Calculated properties

We ran DFT-HSE06 on scheelite RbTcO4 and found that its formation energy per atom is -1.67 eV/atom.
We ran DFT-r2SCAN on the (110) facet of Hf4ZrC4 (P-1) and found that its surface energy per unit area is 2.57 J m⁻².
We ran DFT-HSE06 on ferroelectric LiTaO3 (R3c) and found that its calculated minimum direct band gap is 5.41 eV and its calculated Eg^SOC is 5.26 eV. When it is measured, the smallest direct gap is 4.9 eV (298 K) and the band gap is 4.7 eV.
When NdAsTe (Pnma) (start: r²SCAN) is calculated with GW (G0W0 from r2SCAN) (remark: 4f levels left out), the calculated Eg is 0.60 eV.
When SnGeO4 (Cmmm) is calculated with DFT-r2SCAN, the total magnetic moment per atom is 0.00 μ_B/atom.
We ran DFT-r2SCAN on a neutral Si vacancy in V3Si2O8 (Cmce) (Si-rich) and found that its defect formation enthalpy ΔHf is 4.97 eV.
When SrLaMgRuO6 (Pc) is calculated with DFT-r2SCAN, the mass density is 6.07 g cm⁻³, the formation energy with respect to competing phases is -21 meV/atom and the cohesive energy per atom is 5.77 eV/atom.
We ran G0W0 from r2SCAN, with spin-orbit coupling where it matters, averaged at 300 K, over all directions on Pd3P2S8 (P-3m1) (start: r²SCAN, carriers: holes) and found that its G₀W₀ mean hole effective mass mh* is 2.58 m₀.
We ran DFT-r2SCAN on the (010) facet of CaLaGa3OS6 (Cmm2) and found that its surface energy per unit area is 0.67 J m⁻².
We ran G0W0 with the Bethe-Salpeter equation (from r2SCAN) on BaSr3Ti4O12 (I4mm) and found that its calculated Eg^opt (G0W0+BSE) is 3.25 eV and its calculated exciton binding energy included in the optical gap is 0.43 eV. When Ba0.25Sr0.75TiO3 (alloy, Pm-3m) is measured, the band gap is 3.4 eV (film, UV-vis spectrophotometry).
We ran DFT-r2SCAN on Tm2RuCd2 (I4/mmm) and found that its V/N is 21.6 Å^3/atom.
We ran r2SCAN+rVV10 on the (131) facet of PrCuGe2 (Cmcm) and found that its workfunction is 4.00 eV.